Simulation summary

| crystal | space group | system | functional | remark | result | experimental value |
|---|---|---|---|---|---|---|
| intermetallic ZrGa2Al3 | - | thin (001)-oriented layer, roughly 12 angstroms thick, using the ordered phase's crystallographic axes | r²SCAN | - | density of states within about 0.2 eV of the Fermi energy 0.314 states/eV per atom | - |
| intermetallic HfNbRh6 | P-6m2 | - | LDA | - | density of states within about 0.4 eV of the Fermi energy 0.849 states/eV per atom | - |
| Zr2SnWS6Se2 | Cm | - | rev-vdW-DF2 | - | average volume per atom 22 Å^3/atom | - |
| Sc4InAlN6 | P3m1 | C substituting for N (site 1 of 6), 1 in 24 | r²SCAN | doubtful | total spin magnetic moment of the cell 0.191 μ_B; largest atomic spin magnetic moment 0.068 μ_B | - |
| Ti4SiC2Sb | P-6m2 | (11-20) surface plane, film thickness 7.8 Å | HSE06 | doubtful: it includes the strain energy of another functional's geometry | surface energy per unit area 2.0 J/m^2 | - |
| NaLiY2F8 (sodium lithium yttrium fluoride) | Cmcm | O dopant on a F site (next to 1 Na and 2 Y), 1 in every 16 substituted | r²SCAN | - | substitution energy E_sub 4.2 eV | - |
| K4MnCl6 | Im-3m | - | r²SCAN | - | largest atomic spin magnetic moment 4.574 μ_B | - |
| wolframite-type nickel(II) molybdate | - | - | PBEsol+SOC | not the ground state | largest atomic spin magnetic moment 1.489 μ_B; max. abs. orbital moment on a single atom 0.147 μ_B | NiMoO4 (C2/m): ordered moment = 1.62 μB (for Ni, 1.5 K, neutron powder diffraction) |
| Rb3K2CuP2 | R-3m | - | PET-OMat-S (machine-learned potential) | - | bulk modulus K 17 GPa | - |
| WZnAl2 | I-4m2 | (100) surface, 9.2 Å film | PBEsol | - | surface energy per unit area 2.4 J/m^2 | - |
| SbSeCl | R-3m | - | r²SCAN+D4 | - | calculated E_g (direct) 1.016 eV | - |
| intermetallic Ta4FeZn | P4/mcc | (101) surface plane, film thickness 3.9 Å | HSE06 | - | density of states within about 0.2 eV of the Fermi energy 0.726 states/eV per atom | - |
| CoSb2-type iridium dinitride | - | (010) surface plane, film thickness 4.9 Å | r²SCAN | - | average nearest-neighbor distance ⟨d_NN⟩ 1.475 angstrom; slab thickness d between the centres of the outermost atoms 3.776 angstrom; shortest interatomic distance 1.238 angstrom | - |
| Cd4O2SeS | I-4 | - | r²SCANh | - | calculated band gap 1.0 eV | - |
| intermetallic Ti2PdIn | P4/mmm | Ag dopant on a Pd site, 1 in every 8 substituted | r²SCAN | - | density of states within about 0.4 eV of the Fermi energy 1.114 states/eV per atom | - |
| Ba2GaSe (barium gallium selenide) | Cmcm | - | r²SCAN | - | cell length a 4.775 angstrom; lattice parameter b 27.44 angstrom; lattice constant c 4.540 angstrom; mass density 4.728 g/cm^3; average nearest-neighbor distance ⟨d_NN⟩ 3.141 angstrom; shortest interatomic distance 2.652 angstrom | - |
| intermetallic Sr2AgZn4Ga3 | C222 | Pb dopant on a Ga site (5-fold site), 1 in every 9 substituted | HSE12 | - | density of states within about 0.4 eV of the Fermi energy 0.332 states/eV per atom | - |
| GaAl5 | P-3m1 | - | r²SCAN | - | density of states within about 0.4 eV of the Fermi energy 0.378 states/eV per atom | - |
| Sn3Pd2RhY2La | Amm2 | (010) surface plane, film thickness 12.9 Å | HSE06 | - | density of states within about 0.2 eV of the Fermi energy 0.305 states/eV per atom | - |
| NaBa3RuO6 (sodium barium ruthenium oxide) | R-3c | Cs dopant on a Ba site, 1 in every 12 substituted | mBEEF | not the ground state; doubtful: it includes the strain energy of another functional's geometry | substitution energy E_sub 4.2 eV | - |
| Ag2CrGaF8 | Cmmm | - | r²SCAN | - | calculated maximum bandgap in the neighbourhood of the Fermi energy 2.374 eV; calculated ε(lowest unoccupied) − ε(highest occupied) 2.374 eV | - |
| H2ZnSO5 | C2/c | neutral Zn-on-S antisite, 36-atom cell, from the pure elements | HSE06 | doubtful: it includes the strain energy of another functional's geometry | energy of formation 9.7 eV | - |
| NbVS5 (niobium vanadium sulfide) | P2_1/m | - | rVV10 | - | E_f -1.0 eV atom⁻¹ | - |
| NbTi3Ge5Si3 | P2 | neutral Ti vacancy (next to 5 Ge, 2 Nb, 5 Si and 2 Ti), 36-atom simulation cell, with respect to the elemental phases | rSCAN | doubtful: it includes the strain energy of another functional's geometry | energy of formation 3.8 eV | - |
| Sb4Te3 | R-3m | S dopant on a Te site (3-fold site), 8.33% S doping | PBEsol | - | calculated ε(lowest unoccupied) − ε(highest occupied) 0.000 eV | - |
| Sc5CuS8 (scandium copper sulfide) | F-43m | neutral S vacancy (next to 4 Sc), supercell of 28 atoms | r²SCAN | - | average outward displacement of the defect's nearest neighbors -0.080 angstrom; maximum atomic displacement in the host lattice 0.289 angstrom | - |
| intermetallic LaAu2In | P6_3/mmc | (11-20) surface plane, film thickness 12.0 Å | AM05 | - | work function Φ 3.4 eV | - |
| InGa4Sb5 | I-4 | (100) surface, 14.7 Å film | HSE06 | - | calculated band gap 1.1 eV | - |
| intermetallic Sr3LaNi8 | R3m | - | SevenNet-0 (machine-learned potential) | - | average volume per atom 17 Å^3/atom | - |
| intermetallic BaMg2AuAg | I4mm | (100) surface plane, film thickness 8.9 Å | HSE06 | - | calculated band gap 0.0 eV | - |
| Pt2HfS3Se3 | - | N dopant on a S site (site 2 of 3) in a sheet, 1 in every 9 substituted | r²SCAN | - | total spin magnetic moment of the cell 1 μ_B | - |
| HfTaAl4 | F-43m | neutral Al-on-Hf antisite, 48-atom cell, from the pure elements | optPBE-vdW | - | energy of formation 1.6 eV | - |